DFT results

When monoclinic WO₃ (P2₁/c, no. 14) (-2.4% isotropic strain within the (100) plane) is calculated with MACE-MPA-0 (machine-learned potential) (remark: doubtful), the cell volume per atom is 13.8 Å³ per atom. Measurements on unstrained WO3 (P21/c) find a volume of 13.24 Å³/atom (diffraction).
When Ag2Au (P63/mmc) (at 6 GPa) is calculated with SevenNet-l3i5 (machine-learned potential), the cell volume per atom is 17.5 Å³ per atom.